fcc nickel was studied in PBEsol, where its elastic tensor component C12 equals 186.8 GPa, its elastic tensor component C44 equals 152.4 GPa and its maximum atom-resolved spin moment equals 0.649 μB. As measured, it has a C12 of 155 GPa (single crystal, mean of published measurements), a C44 of 122 GPa (single crystal, 298 K, zero magnetic field) and an ordered moment of 0.6 μB (for Ni, reduced to saturation at 0 K). cobalt (Co) [No. 225] was studied in PBE, where its elastic tensor component C12 equals 171.1 GPa, its elastic tensor component C44 equals 143.1 GPa, its maximum atom-resolved spin moment equals 1.680 μB, its Poisson's ratio (Hill) equals 0.293, its longitudinal acoustic velocity (polycrystalline average) equals 6.207 km s⁻¹ and its transverse sound velocity vt of the polycrystalline aggregate equals 3.357 km s⁻¹. In experiments on it, the C12 is 160 GPa (298 K), the C44 is 92 GPa (298 K) and the Poisson's ratio is 0.337 (β (fcc), 298 K). In experiments on Co (P63/mmc), the transverse speed of sound is 3.049 km/s (298 K). In experiments on Co (cubic close-packed (fcc), nanocrystalline, Fm-3m), the ordered moment is 1.8 μB (film, 21.6 nm, for Co, 300 K, SQUID magnetometry). In experiments on Co (hcp, P63/mmc), the longitudinal speed of sound is 5798 m/s (polycrystal). bcc Fe [Im-3m] was studied in r2SCAN, where its elastic tensor component C12 equals 162.9 GPa, its elastic tensor component C44 equals 100.8 GPa, its maximum atom-resolved spin moment equals 2.736 μB, its Poisson's ratio (Hill) equals 0.343, its longitudinal acoustic velocity (polycrystalline average) equals 5.877 km s⁻¹ and its transverse sound velocity vt of the polycrystalline aggregate equals 2.872 km s⁻¹. Measurements on Fe (Im-3m) find a C12 of 141 GPa (α, bcc, single crystal, 298 K), a C44 of 121.9 GPa (measured constants extrapolated to 0 K), an ordered moment of 2.2 μB (for Fe, neutron scattering), a Poisson's ratio of 0.28 (α, bcc), a longitudinal speed of sound of 5960 m/s and a transverse speed of sound of 3.22 km/s (soft iron).